compound, space group, system, functional, remark, volume [Å³ per atom], lab value
Cs2Al2P2S, C2/m, -2% biaxial strain parallel to (001), PET-OMat-S (machine-learned potential), -, 28, -
YCuTeS, Cm, -, MS-PBEl, -, 24, -
Ca2Ag, I4/mmm, -, r2SCAN+D4, -, 30, -
Li2Ag2TiSe4, C222, -, r2SCAN+rVV10, -, 26, -
Re3Si4, I4/mmm, at p = 16 GPa, HISS+SOC, -, 12, -
HfSi3C4, P-4m2, -, hybrid DFT (HSE06), -, 12, -
WMoSi, Pmmn, -, DFT (PBEsol), -, 15, -
Pt5Tl, Cmmm, -, BLYP, -, 18, -
KRbLaYTeS3, Pm, -, r2SCAN+rVV10, -, 30, -
Mg3Hg2ZnTe6, P3m1, -, DFT (LDA), -, 33, -
InGaAsSb, P4mm, -, r2SCAN+SOC, -, 26, -
Ga3PSb2, P3m1, -, PET-OMat-S (machine-learned potential), -, 27, -
SnVAsO6, P312, -, hybrid DFT (HSE06), not the ground state, 10, -
Mg3BN3, P4/mmm, -1.6% biaxial strain in the (001) plane, optB88-vdW, -, 11, unstrained Mg3BN3 (P63/mmc): volume = 12.46 Å³/atom (diffraction)
YGa3N4, Pmm2, -, DFT (LDA), -, 13, -
LaY5Cl6, Cm, -, r2SCAN+D3(BJ), -, 29, -